DFT results

- Mg4Si3GeN8 (space group P1): DFT-HSE06 calculated smallest direct gap 5.510 eV
- rhombohedral ZnCd4SeTe4 (space group #160): DFT-HSE06 calculated smallest direct gap 1.271 eV
- tetragonal AlN (space group #136), -1% (110) biaxial strain: DFT (LDA) calculated smallest direct gap 4.262 eV [experiment: AlN (F-43m): smallest direct gap 5.93 eV (film, spectroscopic ellipsometry)]
- tetragonal AlGa3In4P8 (space group #115): evGW@r2SCAN calculated smallest direct gap 2.122 eV
- SnS2 (space group P42/nmc): HSE06+D3(BJ) calculated smallest direct gap 2.144 eV [experiment: SnS2 (P-3m1): smallest direct gap 2.88 eV (optical measurement)]
- chalcopyrite BeGeN2, +1.6% (100) biaxial strain: DSH calculated smallest direct gap 5.093 eV [experiment: unstrained BeGeN2 (Pmc21): band gap 4.9 eV (powder, diffuse reflectance)]
- monoclinic K3GeSe3 (space group #12): DFT-HSE06 calculated smallest direct gap 2.858 eV
- kesterite-type SnZnCu2S4, under uniaxial strain of +1% in the [001] direction: evGW0@r2SCAN calculated smallest direct gap 1.018 eV